formula  space group  case  theory  remark  volume [Å³ per atom]  lab value
Zn4SSeTe2  No. 156  -  r²SCAN+SOC  -  24.8  -
SrSb2SnO6  R3  -  DFT (r2SCAN)  doubtful  18.1  -
MgCdZnO<sub>3</sub>  P3m1, no. 156  at 5 GPa  WC  -  12.7  -
KTlH2F4  I422  -  mBEEF  -  15.0  -
ZrMoSe<sub>3</sub>Te  P3m1, no. 156  +1% biaxial strain in the (0001) plane  rVV10  -  25.0  -
CsCl-type AuMg  -  +2.25% biaxial strain in the (001) plane  MACE-MPA-0 (machine-learned potential)  -  18.3  unstrained AuMg (Pm-3m): volume 17.31 Å³/atom (diffraction)
HgP<sub>2</sub>  P6<sub>3</sub>/mmc, no. 194  at 2 GPa  vdW-DF  doubtful: it relaxed to a cell whose proportions differ from the given one's by over 8%  22.1  -
LiMgHgBi  F-43m, no. 216  -  SCAN+rVV10  -  21.8  -
Sr2OI2  Ibam  -  r²SCAN+D4  -  31.7  volume 31.09 Å³/atom (173 K, diffraction)
Ba2Pd2Si3Ge3  C2  -  hybrid DFT (HSE06)  -  20.6  -
K2O4RbRe  I-4  -  SevenNet-0 (machine-learned potential)  -  20.8  -
Sc<sub>2</sub>Zr<sub>3</sub>N<sub>4</sub>  P-3m1, no. 164  -  WC  -  12.9  -